DFT results

We ran PET-OMat-S (machine-learned potential) on the (010) surface of marcasite-type ruthenium ditelluride in Pnnm, No. 58 (6.4 Å thick film) and found that its E_surf is 0.83 J/m2.
We ran PBEsol on GaB3As4 in P-43m, No. 215 and found that its hole eff. mass (directional harmonic avg.) is 0.202 m_0.
We ran PBE+D3(BJ) on indium(II) telluride (InTe) in P6_3/mmc, No. 194 and found that its calculated maximum gap around the Fermi energy is 0.275 eV and its calculated highest occupied to lowest unoccupied eigenvalue gap is 0.275 eV. Experiment gives InTe (P63/mmc) a band gap of 2.1 eV (film, 1 layer, scanning tunnelling spectroscopy).
We ran r2SCAN on a nanosheet of antimony(III) sulfide (Sb2S3) in R-3m, No. 166 (N = 2 layers) and found that its ionization potential (IP) is 5.68 eV.
When a nanosheet of TaSnS4 is calculated with PBEsol, the work function is 5.49 eV.
When the (11-20) surface of InBAs2 in R3m (3.8 Å film) is calculated with revPBE+D3(BJ), the conduction band minimum below the vacuum level is 3.95 eV.
When the (10-10) surface of TiCrSb2 in P-3m1, No. 164 (7.0 Å thick film) is calculated with PBEsol, the work function is 4.75 eV.
We ran optB88-vdW on the (110) surface of Be2MnCo in Fm-3m, No. 225 (7.4 Å thick film) and found that its net magnetic moment μ is 0.81 μ_B/atom.